When GaAl2P2Sb [No. 119] (at 2 GPa) is calculated with DFT-r2SCAN, the volume is 22.6 Å³ per atom. We ran r²SCAN+D3(BJ) on TiSnPtSe6 [P3m1] and found that its volume is 23.3 Å³ per atom. When SrCaMnSeO6 [I-4] is calculated with PET-OMat-S (machine-learned potential) (remark: not the ground state), the volume is 12.1 Å³ per atom. We ran DFT-r2SCAN on Nb2Al intermetallic [No. 69] and found that its volume is 17.3 Å³ per atom. When Ag3Au2Zn intermetallic [No. 123] is calculated with DFT-PBEsol, the volume is 16.4 Å³ per atom. When rhenium vanadium boride (ReVB2) [No. 38] is calculated with PET-OMat-S (machine-learned potential), the volume is 9.6 Å³ per atom. When Ti2Co intermetallic [No. 139] (at 8 GPa) is calculated with HISS, the volume is 14.1 Å³ per atom. Experiment gives Ti2Co (Fd-3m) at ambient pressure a volume of 12.70 Å³/atom (diffraction). When Ga4AlN2As3 [No. 160] ((0001)-plane biaxial strain: -0.5%) is calculated with PET-OMat-S (machine-learned potential), the volume is 18.4 Å³ per atom. When Ga2Al2AsP3 [No. 156] is calculated with BLYP, the volume is 22.5 Å³ per atom. When ZrPtNi4 intermetallic [No. 216] (at 7.5 GPa) is calculated with DFT-PBEsol, the volume is 12.1 Å³ per atom. When rubidium lithium chloride (RbLiCl2) [No. 129] is calculated with DFT-r2SCAN, the volume is 26.0 Å³ per atom. We ran DFT-r2SCAN on Sr2Mn2OSe2F2 [No. 139] (at 12 GPa) and found that its volume is 15.8 Å³ per atom. When potassium rubidium telluride (KRbTe) [No. 216] is calculated with DFT (LDA), the volume is 44.4 Å³ per atom. We ran MACE-MPA-0 (machine-learned potential) on CuAu2AsS4 [No. 121] and found that its volume is 21.4 Å³ per atom. When lanthanum indium telluride (LaInTe2) [No. 160] is calculated with PET-OMat-S (machine-learned potential), the volume is 38.4 Å³ per atom. We ran DFT-PBEsol on rubidium sodium gold oxide (RbNa2AuO2) [No. 58] and found that its volume is 18.8 Å³ per atom. In the lab, it shows a volume of 18.90 Å³/atom (diffraction).